Simulation summary

When a Si atom occupying an As lattice site in InAl2As2Sb in I-4m2 (1 of 10 replaced) is calculated with r2SCAN meta-GGA, the lattice constant a is 4.224 Å, the lattice constant c is 18.00 Å, the mean distance from the doped site to its 4 nearest neighbours is 2.513 Å and the change in volume per atom is -0.053 %.
When a Zn atom occupying a Ga lattice site (site 3 of 4) in CdGa5Al5O16 in Cm (1 of 5 replaced) is calculated with BEEF-vdW (remark: doubtful: it includes the strain energy of another functional's geometry), the substitution energy is 2.63 eV.
When a neutral native I interstitial in Li2TlI3 in P-4m2 (48-atom simulation cell) is calculated with DD-r²SCANH, the theoretical gap between filled and empty levels is 1.753 eV, the net spin moment of the cell is 1 μB and the largest spin moment on one atom is 0.309 μB.
We ran r2SCAN meta-GGA on a Ge atom occupying a C lattice site (site 1 of 2) in shortite Na2Ca2C3O9 (1 of 6 replaced) and found that its theoretical widest gap near the Fermi level is 3.950 eV and its theoretical gap between filled and empty levels is 3.950 eV. In the lab, undoped Na2Ca2C3O9 (Amm2) shows an optical gap of 6.05 eV (powder, UV cutoff edge in diffuse reflectance).